Q: What does HSE06+D3(BJ)-ATM give for In2GaAlS6 (R3) (ordering with R3 symmetry, 50% of pairs unlike) (remark: doubtful: it includes the strain energy of another functional's geometry)?
A: The total energy minus that of the R3 configuration in which 75% of pairs are unlike is 1.368 meV per atom.

Task: estimate the PET-MAD-S 1.6 (machine-learned potential) result for Au2In (Amm2) (-1.5% (001) biaxial strain).
Answer: energy difference ΔE with respect to the unstrained lattice 2.040 meV per atom and mean in-plane stress σ∥ (positive = tensile) -1.065 GPa

Task: estimate the GFN1-xTB (tight binding) result for SiSn (P6_3mc).
Answer: volume per atom 27.5 Å^3/atom

Task: estimate the DFT (PBEsol) result for Zn2SeTe (P3m1) (-1% biaxial strain in the (11-20) plane).
Answer: energy difference ΔE with respect to the unstrained lattice 1.913 meV per atom and mean in-plane stress σ∥ (positive = tensile) -1.043 GPa

Q: What does DFT (r2SCAN) give for Hf4TiC5 (Immm) (+1.6% biaxial strain in the (100) plane)?
A: The calculated VBM–CBM gap is 0.00 eV.

Task: estimate the PET-OMAD-S (machine-learned potential) result for AuCu5Sn4Bi2 (Cm) (-1.5% biaxial strain in the (001) plane).
Answer: volume per atom 19.5 Å^3/atom

Task: estimate the SevenNet-0 (machine-learned potential) result for Si5CGe4 (R3m) (+1% (0001) biaxial strain).
Answer: volume per atom 19.7 Å^3/atom

Q: What does DFT (PBEsol) give for ZrSiC2 (P6_3mc) (-3% (0001) biaxial strain)?
A: The effective mass of electrons is 0.42 m_0.

Q: What does PET-OMat-S (machine-learned potential) give for BaCuGaP2 (I-4m2) (shear strain of +3.38% between the [100] and [001] directions)?
A: The energy difference ΔE with respect to the unstrained lattice is 1.534 meV per atom and the σ_shear is 0.674 GPa.

Task: estimate the DFT (r2SCAN) result for SiGe (R-3m) (fixed SiSn cell).
Answer: elastic constant C33 68.57 GPa, elastic constant C44 39.22 GPa, Poisson's ratio (Voigt–Reuss–Hill average) -0.100, vL (polycrystal) 4.957 km/s, transverse sound velocity vt of the polycrystalline aggregate 3.660 km/s and ΘD (elastic) 390.7 K

Task: estimate the PBE+U result for K6Mn2O5 (P4_2/mnm).
Answer: heat of formation -1.53 eV per atom

Task: estimate the DFT (LDA) result for Pb2TiSnO6 (P4mm) (remark: doubtful: it includes the strain energy of another functional's geometry).
Answer: heat of formation -2.05 eV per atom

Task: estimate the PET-OMat-S (machine-learned potential) result for CuMg (Pm-3m) (shear strain of +2.25% between the [001] and [110] directions) (remark: without LO-TO splitting).
Answer: highest phonon wavenumber at q = 0 (without LO–TO splitting) 246 cm⁻¹

Task: estimate the SevenNet-l3i5+D3(BJ) (machine-learned potential) result for BaS2 (Cmmm) (remark: doubtful: it relaxed to a cell whose proportions differ from the given one's by over 8%).
Answer: volume per atom 26.6 Å^3/atom
Experiment gives BaS2 (C2/c) a volume of 29.04 Å³/atom (diffraction).

Task: estimate the DFT (LDA) result for Ga2TeSe (P-6m2).
Answer: volume per atom 26.6 Å^3/atom

Task: estimate the DFT (PBEsol) result for C15 ZrMo2 (Fd-3m) (+0.8% biaxial strain in the (001) plane).
Answer: lowest zone-center optical phonon frequency (negative if imaginary) 167.2 cm⁻¹

Q: What does DFT (PBEsol) give for Hf2ZrTiO8 (P2) (ε_biax = +2% in the (001) plane, all other strains zero) (remark: doubtful)?
A: The energy difference ΔE with respect to the unstrained lattice is 14.16 meV per atom.

Task: estimate the rev-vdW-DF2 result for Fe3SSe2 (P4/nmm) (+0.8% (001) biaxial strain).
Answer: volume per atom 17.5 Å^3/atom

Q: What does r2SCAN+rVV10 give for ZrTiGe2 (Cmmm) (remark: doubtful: it includes the strain energy of another functional's geometry)?
A: The heat of formation is -0.58 eV per atom.

Task: estimate the PET-MAD-S 1.6 (machine-learned potential) result for InGa3As4 (P3m1).
Answer: volume per atom 24.2 Å^3/atom

Task: estimate the SevenNet-l3i5 (machine-learned potential) result for Si3C5 (P-43m) (-2.25% (001) biaxial strain).
Answer: lowest zone-center optical phonon frequency (negative if imaginary) 363.2 cm⁻¹

Q: What does DFT (LDA) give for Mg2GeSiO6 (R3)?
A: The effective mass of electrons is 0.41 m_0.

Q: What does DFT (LDA) give for Zr3Ag3Cd2 (Pmm2)?
A: The D(E) averaged from about 0.2 eV below to about 0.2 eV above EF is 0.653 states/eV per atom.

Task: estimate the PET-OMat-S (machine-learned potential) result for SiMoN2 (P3m1) (remark: without LO-TO splitting).
Answer: highest phonon wavenumber at q = 0 (without LO–TO splitting) 948 cm⁻¹